{"formula": "monoclinic HfO2", "sg": "P21/c", "xc": "BLYP", "average volume per atom [Å^3/atom]": 12.1, "expt.": "volume 11.53 Å³/atom (diffraction)"}
{"formula": "Cs2 F6 Fe1 Tl1", "sg": "Fm-3m", "xc": "DFT-LDA", "average volume per atom [Å^3/atom]": 18.0}